Simulation summary

rhombohedral ZnCdGe₂O₆ [R3] by MACE-MPA-0 (machine-learned potential) -> volume 11.1 Å³/atom
ZrPtS2Se2 [C2/m], -1% biaxial strain in the (100) plane by LDA -> volume 19.9 Å³/atom
Ba2NbSnO6 [P4/mmm], +0.8% biaxial strain in the (110) plane by PET-OMat-S (machine-learned potential) -> volume 15.0 Å³/atom
trigonal In₄Cu₃Ni₅ [P3m1], uniaxial strain ε = -1% along [0001] by SevenNet-0 (machine-learned potential) -> volume 14.2 Å³/atom
tetragonal MoNb [I4₁/amd] by LDA -> volume 16.0 Å³/atom
rhombohedral V₂O₃ [R3̄m] by PET-MAD-S 1.6 (machine-learned potential) -> volume 18.4 Å³/atom; vs measured: V2O3 (R-3c): volume 9.86 Å³/atom (diffraction)
hexagonal Ga₂Y [P6/mmm], uniaxial strain ε = +1.5% along [0001] by r2SCAN -> volume 21.1 Å³/atom; vs measured: unstrained Ga2Y (P6/mmm): volume 21.10 Å³/atom (diffraction)
α-quartz SiO₂ [P3₂21] by MACE-MPA-0 (machine-learned potential) -> volume 13.4 Å³/atom; vs measured: volume 12.58 Å³/atom (diffraction)
cubic AlV₃ [Pm3̄n], spins antiparallel between neighbouring (111) planes by PBE -> volume 13.9 Å³/atom
rhombohedral MoSTe [R3m], (0001) in-plane biaxial strain of -0.8% by LDA -> volume 19.8 Å³/atom
orthorhombic SnSi₇ [Amm2], (001) in-plane biaxial strain of +2% by LDA -> volume 21.5 Å³/atom
Y2Zr2O5Se2 [I4/mmm], at 4 GPa by PET-OMat-S+D3(BJ) (machine-learned potential) -> volume 16.8 Å³/atom
rhombohedral Mg₄PbSeTe₄ [R3m] by PBEsol -> volume 33.9 Å³/atom
monoclinic Pb₃SnSe₂Te₂ [Pm] by rev-vdW-DF2 -> volume 31.9 Å³/atom
trigonal PbGaIn₂Sr₂ [P3m1] by PBE -> volume 31.6 Å³/atom
NbOCl3 [P42/mnm], at 1.5 GPa by r2SCAN+D3(BJ) -> volume 21.1 Å³/atom; vs measured: NbOCl3 (P42/mnm) at ambient pressure: volume 23.40 Å³/atom (diffraction)
trigonal ZnMg₂O₃ [P3̄m1], (112̄0) in-plane biaxial strain of -0.5% by PBEsol -> volume 9.4 Å³/atom
marcasite-type FeSe₂, uniaxial strain ε = -1.2% along [010] by PET-OMat-S (machine-learned potential) -> volume 16.4 Å³/atom; vs measured: unstrained FeSe2 (Pnnm): volume 16.51 Å³/atom (148 K, diffraction)
monoclinic NiP₂, (100) in-plane biaxial strain of +1.6% by r2SCAN -> volume 14.9 Å³/atom; vs measured: unstrained NiP2 (C2/c): volume 14.50 Å³/atom (diffraction)
orthorhombic Pb₃SnC₂Ge₂ [Pmm2] by PBE -> volume 25.4 Å³/atom
monoclinic MnMg₂Se₃ [C2/m] by PBEsol -> volume 19.8 Å³/atom
AlB7N8 [Cmm2] by PBE+D3(BJ) -> volume 9.2 Å³/atom
wurtzite MgO [P6₃mc], (101̄0) in-plane biaxial strain of +2% by PBE+D3(BJ) -> volume 12.1 Å³/atom; vs measured: unstrained MgO (Fm-3m): volume 9.35 Å³/atom (300 K, diffraction)
HfTa2Nb4N7 [Cm] by PBE -> volume 11.0 Å³/atom